Y3AlSe2 (Immm); r²SCAN+rVV10 (remark: doubtful: it includes the strain energy of another functional's geometry); E<sub>form</sub>: -1.52 eV/atom
C14 TiZn<sub>2</sub> (P6<sub>3</sub>/mmc); HSE06 hybrid DFT (remark: doubtful: it includes the strain energy of another functional's geometry); E<sub>form</sub>: -0.23 eV/atom
SnAsTe<sub>3</sub> (R3m); PET-MAD-S 1.6 (machine-learned potential) (remark: doubtful: it includes the strain energy of another functional's geometry); E<sub>form</sub>: -0.11 eV/atom
Zr<sub>2</sub>PtNi<sub>2</sub> (P4/mbm); HSE06 hybrid DFT (remark: doubtful: it includes the strain energy of another functional's geometry); E<sub>form</sub>: -0.76 eV/atom
Co<sub>3</sub>Pt<sub>4</sub>Cu (P4/mmm); HSE06 hybrid DFT (remark: doubtful: it includes the strain energy of another functional's geometry); E<sub>form</sub>: -0.40 eV/atom
GaB<sub>2</sub>P<sub>3</sub> (Imm2); HSE06 hybrid DFT; E<sub>form</sub>: -0.34 eV/atom
TiVGe (P4/nmm); vdW-DF-cx (remark: doubtful: it includes the strain energy of another functional's geometry); E<sub>form</sub>: -0.61 eV/atom
ordered Ge<sub>0.5</sub>Si<sub>0.5</sub>O<sub>2</sub> (I4<sub>1</sub>md); DFT (PBEsol); E<sub>form</sub>: -2.28 eV/atom
NiSn<sub>3</sub> (P6<sub>3</sub>/m); r2SCAN meta-GGA; E<sub>form</sub>: 0.06 eV/atom
RuNbO<sub>4</sub> (P-42<sub>1</sub>m); HSE06 hybrid DFT (remark: doubtful: it includes the strain energy of another functional's geometry); E<sub>form</sub>: -1.96 eV/atom
YPd<sub>4</sub>Sb<sub>2</sub> (P4<sub>2</sub>/mnm); SevenNet-0 (machine-learned potential); E<sub>form</sub>: -0.72 eV/atom
NiAu<sub>2</sub>Zn<sub>2</sub> (C2/m); r2SCAN meta-GGA; E<sub>form</sub>: -0.13 eV/atom
Y<sub>6</sub>Ru<sub>5</sub>Ag (Immm); PET-MAD-S 1.6 (machine-learned potential); E<sub>form</sub>: -0.38 eV/atom
Ti3W (Cmcm); r²SCAN+SOC; E<sub>form</sub>: 0.07 eV/atom
LiZrCu<sub>3</sub>Au (R3m); DFT-LDA (remark: doubtful: it includes the strain energy of another functional's geometry); E<sub>form</sub>: -0.19 eV/atom
Ca<sub>2</sub>MgIn<sub>6</sub> (P-3m1); PET-OMat-S (machine-learned potential); E<sub>form</sub>: -0.28 eV/atom
CdBe<sub>2</sub>HgTe<sub>4</sub> (I-42m); WC (remark: doubtful: it includes the strain energy of another functional's geometry); E<sub>form</sub>: -0.26 eV/atom
CrCo<sub>5</sub> (Cm); MACE-MPA-0 (machine-learned potential); E<sub>form</sub>: 0.05 eV/atom
Cu3Au-type Pt<sub>3</sub>In; r²SCAN+D3(BJ)+SOC; E<sub>form</sub>: -0.41 eV/atom
Sr<sub>2</sub>Sb<sub>2</sub>O<sub>4</sub>BrCl (Pm); LAK (remark: doubtful: it includes the strain energy of another functional's geometry); E<sub>form</sub>: -2.35 eV/atom
CsRb3Tl2Cl10 (Pmm2); optB88-vdW (remark: doubtful: it includes the strain energy of another functional's geometry); E<sub>form</sub>: -1.67 eV/atom
chalcopyrite CuInS<sub>2</sub> (I-42d); AM05; E<sub>form</sub>: -0.50 eV/atom [measured: formation enthalpy -222 kJ/mol (give or take 0.034, from 902 to 1,110 K, by Knudsen-cell mass spectrometry)]
Cs<sub>2</sub>HgF<sub>4</sub> (I4/mmm); WC (remark: doubtful: it includes the strain energy of another functional's geometry); E<sub>form</sub>: -2.40 eV/atom
CaTi<sub>2</sub>In<sub>2</sub>Ga<sub>2</sub> (Imm2); SCAN+rVV10; E<sub>form</sub>: -0.44 eV/atom